DFT results

At the hybrid DFT (HSE06) level, SrGa2Te4 (Cccm, No. 66) shows a calculated minimum vertical gap between the valence and conduction bands of 1.24 eV and a calculated band-gap energy (incl. SOC) of 0.85 eV. Experimentally, SrGa2Te4 (I4/mcm) has a band gap of 0.93 eV (powder, 295 K, diffuse reflectance).
At the DFT (r2SCAN) level, SrZrF6 (strontium hexafluorozirconate) (Cmme, No. 67) shows a density of 4.41 g/cc, an energy above the convex hull of competing phases of -9 meV/atom and an E_coh of 5.76 eV atom⁻¹.
At the DFT (r2SCAN) level, L10 MnPd (P4/mmm, No. 123) shows a density of 9.09 g/cc, an energy above the convex hull of competing phases of -79 meV/atom, an E_coh of 4.21 eV atom⁻¹ and a N(E_F) of 0.12 per eV per atom.
According to G0W0@HSE06, beta-NaFeO2-type cadmium germanium nitride has a minimum direct energy gap E_g from HSE06-based G₀W₀ of 2.72 eV and a G0W0 offset of the lowest direct gap above the band gap (HSE06 starting point) of 0.00 eV.
At the r²SCAN+U level, β-bismuth ferrite (Pnma, No. 62) shows a volume of 12 A^3/atom. As measured, BiFeO3 (R3c) has a volume of 12.36 Å³/atom (296 K, diffraction).
According to OFR2, Co2FeSi (Fm-3m) has a maximum atomic magnetic moment μ_max of 2.89 Bohr magnetons, a magnetic polarization J of 1.53 T, a modulus of the electron spin polarization P(E_F) of 43 % and a ferromagnetic stabilization energy relative to the lowest competing magnetic order of 114 meV per magnetic atom. In the lab, it shows an ordered moment of 2.6 μB (L2_1 full Heusler, for Fe, 300 K, XMCD at L2) and a saturation magnetisation of 1.546 T (bulk).
According to DFT (r2SCAN), Ra2HBr2F (P4/nmm, No. 129) has a density of 6.31 g/cc, an energy above the convex hull of competing phases of 0 meV/atom and an E_coh of 3.95 eV atom⁻¹.
According to AFQMC on cohesion (with the RPA's size correction), SrCa2Sb2 (P-3m1) has an auxiliary-field QMC cohesive energy E_coh of 3.355 eV atom⁻¹ and a correlation share of E_coh of 38 %.